Simulation summary

Q: What does PBE give for SnCSi2O8 (space group Immm)?
A: The cell volume per atom is 9.3 Å3/atom.

In experiments on PtSi (Pnma), the volume is 14.79 Å³/atom (diffraction).
Q: What does PBE give for PtSi (space group I4̄m2, tetragonal)?
A: The cell volume per atom is 15.9 Å3/atom.

Q: What does LDA give for a sheet of ordered W₀.₅Mo₀.₅S₂?
A: The theoretical band-gap energy is 1.67 eV.

Task: estimate the PBE result for ordered Ge₀.₅Si₀.₅O₂ (space group F4̄3m, cubic) (under 1.5 GPa).
Answer: theoretical band-gap energy 4.41 eV